First-principles data

Calculations on Sb2Se2Te in R-3m (+1% biaxial strain in the (0001) plane) with GW (G0W0@PBE) yield a calculated E_gap of 0.3 eV. With TPSS, we obtain for orthorhombic CaBr2 a calculated Eg (direct) of 4.824 eV. With r²SCAN+rVV10, we obtain for Sb4S3Se3 in P2/m a calculated E_gap of 0.3 eV. As measured, Sb4S3Se3 (alloy, Pnma) has a band gap of 1.33 eV (nanostructure, optical absorption). Calculations on intermetallic MgIn3 in Pm-3m with DFT (PBEsol) yield a mean atomic volume of 24 Å³ per atom. Calculations on Zr3Si3N8 in R3 (on the lattice of Ge3Si3N8) with revPBE (remark: doubtful) yield a directionally averaged hole effective mass (harmonic mean) of 8.117 mₑ. With PBE+D3(BJ), we obtain for Mo4S7Se in P3m1 ((0001) biaxial strain, ε = -1%) a lattice parameter a of 3.132 Å, a cell length c of 24.38 Å, a D_calc of 5.512 g/cc, a mean nearest-neighbor separation of 2.404 Å, a shortest Mo–X distance (X in the first shell) of 2.388 Å and a longest Mo–neighbour distance in the first coordination sphere of 2.509 Å. With DFT (PBEsol), we obtain for NaCu2 in Fd-3m (remark: without LO-TO splitting) a maximum zone-center phonon frequency (no LO-TO splitting) of 251 cm⁻¹. Calculations on the barium strontium zirconium oxide BaSr2Zr3O9 in P4/mmm with DFT (r2SCAN) yield an electron band mass of 0.52 mₑ. Calculations on Zn2STe in P3m1 with PW91 yield a mean atomic volume of 25 Å³ per atom. Calculations on HgMg3S3Se in P3m1 with DFT (PBEsol) yield a c13 of 41.02 GPa, a c33 of 80.37 GPa, a c44 of 14.27 GPa, an isotropic Poisson ratio (VRH) of 0.368, a polycrystalline longitudinal sound velocity of 4.465 km s⁻¹ and a polycrystalline shear wave velocity of 2.037 km s⁻¹. With MACE-MPA-0 (machine-learned potential), we obtain for Ba2CrSi2O8 in P4bm a bulk modulus B of 82 GPa. Calculations on the indium gallium sulfide In5Ga3S8 in C2 with DFT (PBEsol) yield a D_calc of 4.695 g/cc, a mean nearest-neighbor separation of 2.519 Å, a lattice parameter a of 10.67 Å, a b of 6.407 Å, a cell length c of 10.76 Å and a cell angle beta (conventional cell) of 90.18 degrees. With PET-MAD-S 1.6 (machine-learned potential), we obtain for TaNbC2 in C2/m (C2/m order) a formation enthalpy of -0.7 eV/atom. With PBE+D3, we obtain for SnGe3O8 in Cmmm (uniaxially strained by +1.2% along [010]) a directionally averaged hole effective mass (harmonic mean) of 1.395 mₑ. Calculations on Li2TiWO6 in R3 with PET-OMat-S (machine-learned potential) yield a lowest optical-branch frequency at the BZ center (negative for an imaginary mode) of 151.6 cm⁻¹. With vdW-DF-cx, we obtain for intermetallic WMoCo2Al4 in Pmm2 ((001) biaxial strain, ε = +1%) (remark: not the ground state) a density of electronic states g(E) within roughly 0.2 eV on either side of the Fermi level of 0.868 states/eV per atom, a spin polarization near the Fermi level of 4.47 % and a maximum local spin moment of 0.680 μ_B. With GLLB-SC, we obtain for a 2D form of niobium tungsten rhenium sulfide NbWReS6 (+3.6% in-plane biaxial strain) a calculated Eg (direct) of 1.396 eV. With DFT (PBE), we obtain for GaAlBi2 in P-4m2 (+1% uniaxial strain along [001]) a lowest optical-branch frequency at the BZ center (negative for an imaginary mode) of 35.17 cm⁻¹. Calculations on In2GaP2As in Cm with DFT (PBE) yield a formation enthalpy of -0.2 eV/atom. With HSE06@PBE, we obtain for the sodium gold rhenium oxide NaAuRe2O8 in I-4 a calculated E_gap of 2.7 eV. Calculations on the mercury manganese sulfide HgMnS2 in Cm ((001) biaxial strain, ε = -0.8%) with RPBE yield a maximum local spin moment of 4.442 μ_B. With DFT (PBEsol), we obtain for the potassium lanthanum titanium oxide KLaTi2O6 in Amm2 ((001) biaxial strain, ε = -2%) a calculated Eg (direct) of 2.012 eV. Calculations on intermetallic Al2Ni in Fm-3m with EAM (force field) yield a mean atomic volume of 17 Å³ per atom. Calculations on the barium cerium tungsten sulfide Ba2CeWS6 in P4/mmm with DFT (PBEsol) yield a formation enthalpy of -1.4 eV/atom.